Computed values

| compound | symmetry | case | measured | theory | remark | result |
|---|---|---|---|---|---|---|
| AgHgInS3 | Cm | - | - | HISS+SOC | - | cell volume per atom 24.7 Å^3/atom |
| cubic CsRbV2N4 | F-43m, no. 216 | - | - | RPA@r2SCAN | doubtful: the cell and its end members may not have kept one structure | excess enthalpy over a mechanical mixture of Fd-3m RbVN2 and Fd-3m CsVN2 -2.918 meV atom⁻¹ |
| tetragonal Ni2B | I4/mcm, no. 140 | - | - | PET-MAD-S 1.6 (machine-learned potential) | - | wavenumber of the lowest-lying optical phonon at the Brillouin zone centre (negative if imaginary) 127.8 cm⁻¹ |
| tetragonal TiIrGeSi | P4mm, no. 99 | - | - | HSE06 hybrid DFT | - | wavenumber of the lowest-lying optical phonon at the Brillouin zone centre (negative if imaginary) 70.99 cm⁻¹ |
| cubic ordered Ge0.125Si0.875 | P-43m, no. 215 | - | - | B1WC | - | calculated electronic band gap 1.05 eV |
| T′-phase La2CuO4 | - | biaxially strained by +2% in the (001) plane, cell otherwise fixed | - | DFT (PBEsol) | - | room-temperature resistivity 49.2 uOhm cm |
| orthorhombic TaRh | Pmma, no. 51 | using the MoRh cell parameters | - | PET-OMAD-S (machine-learned potential) | - | wavenumber of the lowest-lying optical phonon at the Brillouin zone centre (negative if imaginary) 35.00 cm⁻¹ |
| tetragonal Ba2Mn3As2O2 | I-4m2, no. 119 | - | - | r2SCAN meta-GGA | - | cell volume per atom 19.6 Å^3/atom |
| orthorhombic InGa2AlSb4 | Amm2, no. 38 | - | - | PET-OMat-S (machine-learned potential) | - | wavenumber of the lowest-lying optical phonon at the Brillouin zone centre (negative if imaginary) 31.35 cm⁻¹; isotropic average of the lattice thermal conductivity tensor at room temperature 11.44 W/(m K); lattice thermal conductivity (κxx + κyy + κzz)/3 at room temperature with one isotope per element 11.55 W/(m K) |
| tetragonal YAg2Si2 | I4/mmm, no. 139 | - | - | HISS | without LO-TO splitting | highest Γ-point phonon frequency 499 cm⁻¹ |
| orthorhombic CsPbBr3 | - | uniaxial strain ε = +1.6% along [001] | unstrained CsPbBr3 (Pnma): volume 39.66 Å³/atom (293 K, diffraction) | r2SCAN meta-GGA | - | cell volume per atom 38.8 Å^3/atom |
| NaLi2SbBr6 | R-3 | - | - | PBEsol+D3(BJ) | - | reciprocal of the direction-averaged inverse hole effective mass 1.761 m_0 |